KNbO₃ [Pm], As_Nb, 1 in 8 | rev-vdW-DF2 (remark: doubtful: it includes the strain energy of another functional's geometry) | ΔE_sub 6.18 eV
Fe₄Ti₃V [P4/mmm], (1 1 0)-oriented surface, 4.1 Å film | DFT (PBEsol) | electronic DOS in a window of about ±0.2 eV centered on the Fermi energy 1.157 states/eV per atom | spin polarization near the Fermi level -21.35 %
AuCa [Cmcm] | OFR2 | electronic DOS in a window of about ±0.4 eV centered on the Fermi energy 0.510 states/eV per atom
AlInZnZr [Pmmm], Co_Zn, 1 in 8 | hybrid DFT (HSE06) | ΔE_sub -0.17 eV
CHf₄N [Cmmm] | DFT (r2SCAN) | a 7.562 Å | lattice parameter b 7.577 Å | length of lattice vector c 3.292 Å | calculated density 13.03 g/cm³ | mean nearest-neighbour (NN) spacing 2.244 Å | shortest interatomic distance 2.240 Å
Pd₁₂W [Im3̄] | hybrid DFT (HSE06) | electronic DOS in a window of about ±0.4 eV centered on the Fermi energy 0.705 states/eV per atom
Se₂V [Cmce], sheet, 4 layers | DFT (LDA) | E_vac − EF 5.78 eV [experiment: Se2V (P-3m1): work function 5 eV (film, 1 layer, 300 K, synchrotron photoemission)]
S₅SeSn₄Te₂ [Pm] | DFT (LDA) | electronic DOS in a window of about ±0.4 eV centered on the Fermi energy 0.240 states/eV per atom
AlIn₃N₂P₂ [Pmm2], P_Al⁰, 32-atom cell, from the pure elements | hybrid DFT (HSE06) (remark: doubtful: it includes the strain energy of another functional's geometry) | formation enthalpy 1.74 eV
Al₂Cu₂Ni [R3m], Ga_Al (next to 6 Al and 6 Cu), 1 in 14 | hybrid DFT (HSE06) | electronic DOS in a window of about ±0.4 eV centered on the Fermi energy 0.322 states/eV per atom
Se₂Te₃Y₆ [C2/m], P_Se, 1 in 6 | DFT (r2SCAN) | a 7.180 Å | lattice parameter b 4.146 Å | length of lattice vector c 20.94 Å | mean distance between the dopant and its 6 nearest neighbours 2.781 Å | change in average atomic volume -0.193 %
2H-NbS₂ | r²SCAN+D3(BJ) | a 3.331 Å | length of lattice vector c 11.93 Å [experiment: a = 3.31 Å (2H)]
MoP [I4₁md], (1 1 0)-oriented surface, 5.6 Å film | r²SCAN+SOC | E_vac − EF 4.44 eV
AsC₄SbSn₂Zr₈ [Imm2] | vdW-DF2 (remark: doubtful: it includes the strain energy of another functional's geometry) | enthalpy of mixing ΔH_mix from the P6̄m2 end members Zr₄SnC₂Sb and Zr₄SnC₂As 15.38 meV per atom
AgBiSn₂ [P2₁/m] | PET-OMAD-S (machine-learned potential) | lowest Γ-point phonon frequency excluding acoustic modes (imaginary reported as negative) 26.83 1/cm
Ca₂O₄Sn [Pbam], Mo_Ca, 1 in 8 | r²SCAN+SOC (remark: doubtful: the moment doesn't fit the electron count, so bands are partly filled on this k-mesh) | total spin moment ms of the cell 2.748 μB | max. atomic spin moment ms 2.334 μB | largest orbital moment magnitude on any atom 0.052 μB
CaRb₂Se₄Zn₂ [C2/m], (0 1 0)-oriented surface, 4.1 Å film | HISS | E_vac − E_CBM 1.85 eV
Cd₂CsNaSb₂ [P3̄m1], (112̄0)-oriented surface, 7.3 Å film | hybrid DFT (HSE06) (remark: doubtful: this k-mesh is coarse for a metal) | E_vac − E_CBM 3.25 eV
AgHfZn [P6̄2m], (101̄0)-oriented surface, 20.1 Å film | HSE12s | electronic DOS in a window of about ±0.2 eV centered on the Fermi energy 0.599 states/eV per atom
avogadrite (BF₄K) [Pnma], (1 0 0)-oriented surface, 8.6 Å film | HISS (remark: doubtful: it includes the strain energy of another functional's geometry) | specific surface energy 0.19 J/m2
La2WN4 [Fddd] | DFT (PBEsol) (remark: without LO-TO splitting) | highest phonon wavenumber at q = 0 (without LO–TO splitting) 899 1/cm
NiRu₃ [P6̄m2] | optB86b-vdW | electronic DOS in a window of about ±0.4 eV centered on the Fermi energy 1.047 states/eV per atom
As₂S₃Sb₄Te [Cm] | HSEsol | computed energy gap 0.51 eV
Br₆Cs₂MnSr [P3̄m1], (101̄0)-oriented surface, 6.7 Å film | SOGGA | max. atomic spin moment ms 4.418 μB